Calculated properties

Pd3Pt2Ni3 (R3m, no. 160), ISPIN = 1 | DFT-r2SCAN | electronic DOS in a window of about ±0.4 eV centered on the Fermi energy: 1.794 states/eV per atom | ΔE relative to the ferromagnetic (FM) start: 288.9 meV per Ni atom
Zr8SiC3 (R-3m, no. 166), at 12 GPa | DFT-r2SCAN | electronic DOS in a window of about ±0.4 eV centered on the Fermi energy: 0.513 states/eV per atom
Zn3Ge (Immm, no. 71) | DFT-PBEsol | electronic DOS in a window of about ±0.4 eV centered on the Fermi energy: 0.303 states/eV per atom
AuAgPd6In4 (P3m1) | DFT-PBEsol | electronic DOS in a window of about ±0.4 eV centered on the Fermi energy: 0.355 states/eV per atom
ZrCoGe (Pnma), +2% uniaxial strain along [010] | HISS | electronic DOS in a window of about ±0.4 eV centered on the Fermi energy: 0.449 states/eV per atom
CaCo3CuB (P6/mmm), -0.75% biaxial strain in the (0001) plane | DFT-PBEsol | electronic DOS in a window of about ±0.4 eV centered on the Fermi energy: 1.106 states/eV per atom | spin polarization near the Fermi level: -59.78 % | maximum local spin moment: 0.861 μB | E_strain: 0.775 meV per atom | half-trace of the in-plane stress tensor (compression negative): -1.533 GPa
Co4CuSe8 (F-43m), +1% biaxial strain in the (111) plane, other dimensions held | DFT-r2SCAN | electronic DOS in a window of about ±0.4 eV centered on the Fermi energy: 0.527 states/eV per atom | E_strain: 1.698 meV per atom | half-trace of the in-plane stress tensor (compression negative): 1.526 GPa
La6Bi3PSe2 (C2/m, no. 12) | r2SCAN+SOC | electronic DOS in a window of about ±0.4 eV centered on the Fermi energy: 0.386 states/eV per atom
MoNi9As2 (P4/mmm, no. 123), fixed MoNi9Sb2 cell | v2-sregTM | electronic DOS in a window of about ±0.4 eV centered on the Fermi energy: 1.042 states/eV per atom | spin polarization near the Fermi level: -6.71 % | maximum local spin moment: 0.461 μB
ordered Hf0.25Zr0.75CoPdIn (P-43m, no. 215) | mBEEF | electronic DOS in a window of about ±0.4 eV centered on the Fermi energy: 0.320 states/eV per atom | spin polarization near the Fermi level: 37.09 % | maximum local spin moment: 1.731 μB
CoAlGe (Imma, no. 74) | vdW-DF3-opt2 | electronic DOS in a window of about ±0.4 eV centered on the Fermi energy: 0.623 states/eV per atom
C6H10Te6 (C2, no. 5), at 6 GPa | DFT (LDA) | electronic DOS in a window of about ±0.4 eV centered on the Fermi energy: 0.161 states/eV per atom
Ni5CuSb2 (R-3m, no. 166), ordered, space group R-3m, 100% unlike pairs | optPBE-vdW | electronic DOS in a window of about ±0.4 eV centered on the Fermi energy: 0.600 states/eV per atom
Ti2WCN2 (I4mm, no. 107), at 8 GPa | OFR2 | electronic DOS in a window of about ±0.4 eV centered on the Fermi energy: 0.392 states/eV per atom
MnRh5Ga6 (Immm, no. 71) | DFT-PBEsol | electronic DOS in a window of about ±0.4 eV centered on the Fermi energy: 0.424 states/eV per atom
Fe2AlB2 (Cmmm, no. 65), collinear up-up-down state | WC | electronic DOS in a window of about ±0.4 eV centered on the Fermi energy: 0.616 states/eV per atom | spin polarization near the Fermi level: -3.68 % | maximum local spin moment: 1.042 μB | total energy with respect to the ferromagnetically initialised state: 37.66 meV per Fe atom [experiment: Fe2AlB2 (orthorhombic Fe2AlB2 type, Cmmm): ordered moment = 1.4 μB (for Fe, neutron powder diffraction)]
HfSnPt2S8 (P2/m, no. 10), +2% (001) biaxial strain | DFT-r2SCAN | electronic DOS in a window of about ±0.4 eV centered on the Fermi energy: 0.180 states/eV per atom
Ga2AlN2Sb (P63mc, no. 186) | r2SCAN+D3(BJ) (remark: doubtful) | electronic DOS in a window of about ±0.4 eV centered on the Fermi energy: 0.180 states/eV per atom
ordered MoReS2.5Te0.5Se (Pm, no. 6), +1.5% axial strain in the [100] direction | r2SCAN+D3(BJ) | electronic DOS in a window of about ±0.4 eV centered on the Fermi energy: 0.412 states/eV per atom | E_strain: 1.794 meV per atom | stress along the uniaxial loading direction (positive for tension): 1.853 GPa
Fe2Ni2OsIr7 (Cmm2, no. 35) | DFT-r2SCAN | electronic DOS in a window of about ±0.4 eV centered on the Fermi energy: 0.940 states/eV per atom | spin polarization near the Fermi level: -2.99 % | maximum local spin moment: 3.012 μB
ordered ScAs0.5Sb0.5 (R-3m, no. 166) | rMS-RPBEl | electronic DOS in a window of about ±0.4 eV centered on the Fermi energy: 0.183 states/eV per atom
PbSn4HgSe6 (P2/m, no. 10), +3% biaxial strain in (010), no Poisson relaxation | DFT-r2SCAN | electronic DOS in a window of about ±0.4 eV centered on the Fermi energy: 0.182 states/eV per atom | E_strain: 14.67 meV per atom | half-trace of the in-plane stress tensor (compression negative): 2.704 GPa
ordered In4.5Ga0.5Pb (P4/mmm, no. 123), +1.5% (010) biaxial strain | BEEF-vdW | electronic DOS in a window of about ±0.4 eV centered on the Fermi energy: 0.507 states/eV per atom | half-trace of the in-plane stress tensor (compression negative): 0.870 GPa
Be5Fe (F-43m, no. 216), ferromagnetic | PBEsol+SOC | electronic DOS in a window of about ±0.4 eV centered on the Fermi energy: 0.554 states/eV per atom | maximum local spin moment: 1.281 μB | magnitude of the largest atomic orbital magnetic moment: 0.098 μB